Computed values

corundum-type In2O3 in R-3c, (0001) surface, 9.8 Å film
functional: RPBE
E_vac − E_VBM: 6.36 eV
expt.: In2O3 (Ia-3): ionisation energy 8.15 eV

Cd2AsCl in R3m, (11-20)-oriented surface, 8.8 Å thick film
functional: DFT (PBEsol)
E_vac − E_VBM: 5.22 eV

beta-NaFeO2-type ZnGeN2, (100)-oriented surface, 8.2 Å thick film
functional: DFT (PBE)
E_vac − E_VBM: 5.28 eV

LiGaSe2 in R3m, (11-20)-oriented surface, 16.2 Å thick film
functional: HSE06 hybrid DFT
E_vac − E_VBM: 6.12 eV

BN in P-6m2, sheet, 4 layers
functional: r2SCAN+rVV10
remark: doubtful
E_vac − E_VBM: 6.09 eV

AgCuGeSe3 in Cm, (010)-oriented surface, 6.2 Å thick film
functional: DFT (PBE)
E_vac − E_VBM: 5.03 eV

rhombohedral LiNbO3 in R3c, (11-20)-oriented surface, 10.3 Å thick film
functional: r2SCAN meta-GGA
E_vac − E_VBM: 7.27 eV

SrHfO3 in Pnma, (100) surface, 11.6 Å film
functional: r2SCAN+D3(BJ)-ATM
E_vac − E_VBM: 6.08 eV

ordered Ga0.6Al0.4As in Imm2, (100)-oriented surface, 8.1 Å thick film
functional: DFT (PBE)
E_vac − E_VBM: 5.14 eV

stishovite (SiO2) in P4_2/mnm, (100)-oriented surface, 6.3 Å thick film
functional: WC
E_vac − E_VBM: 8.61 eV
expt.: SiO2 (amorphous): ionisation energy 9.4 eV

NaGe2N3 in Cmc2_1, (110)-oriented surface, 15.1 Å thick film
functional: HSE06@PBE
E_vac − E_VBM: 5.54 eV

SnGeSiN4 in P2_1/m, (010)-oriented surface, 4.7 Å thick film
functional: HSE06@PBE
E_vac − E_VBM: 6.52 eV

RuGeS in Pmn2_1, (100)-oriented surface, 7.4 Å thick film
functional: WC
E_vac − E_VBM: 4.59 eV

Ga5P3As2 in R3m, (11-20) surface, 7.8 Å film
functional: DFT (PBEsol)
E_vac − E_VBM: 5.18 eV

alpha-GeS, sheet, 2-layer-thick film
functional: rev-vdW-DF2
E_vac − E_VBM: 5.11 eV
expt.: GeS (orthorhombic layered, Pnma): ionisation energy 5.74 eV (XPS)

ordered Ge0.25Si0.75 in P3m1, (11-20)-oriented surface, H-passivated thin film, t = 7.7 Å
functional: DFT (PBEsol)
E_vac − E_VBM: 4.82 eV

HfSnS4, (110) film, about 8 Å thick ({100} on the underlying cubic axes), with O for the outermost S
functional: DFT (PBEsol)
E_vac − E_VBM: 5.91 eV

beta-Si3N4, (0001)-oriented surface, 4.4 Å thick film
functional: DFT (PBE)
E_vac − E_VBM: 5.82 eV

HfO2, (001) film, approximately 8 Å thick
functional: HSE06@PBE
E_vac − E_VBM: 6.45 eV

HgCd2S2Se in P3m1, (11-20)-oriented surface, 4.2 Å thick film
functional: HSEsol
E_vac − E_VBM: 6.32 eV

thortveitite-type In2Si2O7, (110)-oriented surface, 10.3 Å thick film
functional: DFT-LDA
E_vac − E_VBM: 7.61 eV

TiS in P-6m2, (11-20)-oriented surface, 6.5 Å thick film
functional: r2SCAN+rVV10
E_vac − E_VBM: 3.86 eV

InGa4AlN6 in Cm, (010)-oriented surface, 4.9 Å thick film
functional: DFT (PBE)
E_vac − E_VBM: 5.69 eV

PbO, sheet
functional: DFT (PBE)
E_vac − E_VBM: 4.52 eV

hawleyite (CdS), (110)-oriented surface, 10.3 Å thick film
functional: HSE06@PBE
E_vac − E_VBM: 6.61 eV
expt.: CdS (phase not stated): ionisation energy 6.7 eV (single crystal, (110) face, 1x1 surface)

YScN2 in P4/mmm, (110)-oriented surface, 11.7 Å thick film
functional: DFT (PBE)
E_vac − E_VBM: 3.17 eV

Cs2PdF6 in Fm-3m, (110) surface, 6.3 Å film
functional: DFT (PBEsol)
E_vac − E_VBM: 7.09 eV

R8 Si, (10-11)-oriented surface, H-passivated thin film, t = 10.5 Å
functional: DFT (PBE)
E_vac − E_VBM: 4.38 eV

GaN, (10-10) film, about 11 Å thick, with Sc for the outermost Ga
functional: DFT (PBEsol)
E_vac − E_VBM: 3.60 eV

Bi3SbSe3Te3 in Cm, (010)-oriented surface, 8.5 Å thick film
functional: DFT (PBE)
E_vac − E_VBM: 4.54 eV

Sc2TaNbO8 in Cmmm, (010) surface, 6.9 Å film
functional: r2SCAN+D3(BJ)-ATM
E_vac − E_VBM: 7.34 eV

ZnTe, (10-10) film, about 11 Å thick
functional: DFT (PBE)
E_vac − E_VBM: 5.11 eV